Q: What does DFT-r2SCAN give for WC-type tungsten mononitride?
A: The polycrystalline longitudinal sound velocity is 6.323 km s⁻¹, the polycrystalline shear wave velocity is 3.353 km s⁻¹ and the elastic Debye temperature θ_D is 513.6 K.

Task: estimate the rev-vdW-DF2 result for Sb2Ga2SSe5 (P-3m1, #164) (ε_[11-20] = -0.5%, uniaxial).
Answer: calculated energy gap 0.00 eV

Task: estimate the DFT (LDA) result for Cd3Zn3SeTe5 (P2/m, #10).
Answer: volume 23.7 Å³ per atom

Task: estimate the DFT-PBEsol result for Be2Pb3S3Se2 (Imm2, #44).
Answer: E_f -0.35 eV atom⁻¹

In the lab, Zn2TiO4 (cubic inverse spinel, Fd-3m) shows an optical gap of 3.56 eV (direct Tauc plot, phase assigned within multiphase powder, diffuse reflectance Tauc plot).
Q: What does DFT-HSE06 give for dizinc titanate (I4/mmm, #139)?
A: The calculated energy gap is 2.09 eV.

Q: What does optPBE-vdW give for Co3PtCu4 (P2/m, #10) (remark: doubtful: it includes the strain energy of another functional's geometry)?
A: The E_f is 0.09 eV atom⁻¹.

Task: estimate the DFT-PBEsol result for CdMnSSe (Pmm2, #25) (AFM, alternating (010) planes).
Answer: magnetization M 0.00 Bohr magnetons per atom

Task: estimate the DFT-HSE06 result for MgGe2 (R-3m, #166).
Answer: density of states within about 0.2 eV of the Fermi energy 0.226 states/eV per atom and average electron speed at the Fermi level 8.377 10⁵ m/s

Q: What does optB88-vdW+SOC give for Ru4Ir3RhCo2 (C2, #5)?
A: The magnetization M is 0.08 Bohr magnetons per atom.

When unstrained TiCo2Sn (L2_1 Heusler, Fm-3m) is measured, the saturation moment per atom is 0.4925 μB (5 K, SQUID magnetometry).
Task: estimate the DFT-r2SCAN result for TiCo2Sn (P4/mmm, #123) (+1% (001) biaxial strain).
Answer: magnetization M 0.51 Bohr magnetons per atom

Q: What does PET-OMat-S (machine-learned potential) give for VMo2 (I4/mmm, #139)?
A: The E_f is -0.12 eV atom⁻¹.

Q: What does DFT-HSE06 give for YLuN2 (P-3m1) (+2.4% biaxial strain in the (0001) plane)?
A: The strain perpendicular to the (0001) plane is -1.048 %.

Task: estimate the vdW-DF2 result for RhFeNi2O6 (R3) (R3 order with 75% unlike pairs) (remark: doubtful).
Answer: density of states within about 0.4 eV of the Fermi energy 0.668 states/eV per atom, spin polarization around the Fermi energy -16.96 % and highest spin magnetic moment among all atomic sites 1.441 Bohr magnetons

Q: What does DFT-HSE06 give for KIn3As2Se2 (P-4m2, #115)?
A: The calculated energy gap is 1.09 eV.

Task: estimate the DFT-PBEsol result for CsFeSb (P4/nmm, #129).
Answer: magnetization M 0.00 Bohr magnetons per atom

Task: estimate the mBEEF result for V2Fe3Ni4 (C2/m, #12) (remark: doubtful: it includes the strain energy of another functional's geometry).
Answer: E_f -0.17 eV atom⁻¹

Q: What does DFT (LDA) give for Nb3Te2 (I4/mmm) (-0.75% uniaxial strain along [110])?
A: The calculated energy gap is 0.00 eV.

Q: What does WC give for ZrTiVN3 (P-3m1, #164) (ordering with P-3m1 symmetry, 0% of pairs unlike) (remark: doubtful: it includes the strain energy of another functional's geometry)?
A: The relative energy E_rel (reference: P3m1 ordering) is 4.783 meV/atom.

Q: What does PET-MAD-S 1.6 (machine-learned potential) give for RbAg3I6 (Cmmm, #65)?
A: The E_f is -0.62 eV atom⁻¹.

Task: estimate the MACE-MPA-0+D3(BJ) (machine-learned potential) result for BaAl2GeO6 (R-3, #148).
Answer: E_f -2.83 eV atom⁻¹

Q: What does mTASK give for HgZn6Te7 (R3m, #160)?
A: The directionally averaged hole effective mass (harmonic mean) is 0.324 m₀.

Q: What does DFT-HSE06 give for CsAlTe2 (Ama2, #40)?
A: The E_f is -0.97 eV atom⁻¹.

Q: What does PET-OMat-S (machine-learned potential) give for FeMoSe4 (P2/c, #13)?
A: The bulk modulus K is 97 GPa.

Task: estimate the optB88-vdW result for Pt2SSeTe2 (R3m) (remark: doubtful: it includes the strain energy of another functional's geometry).
Answer: E_f 0.03 eV atom⁻¹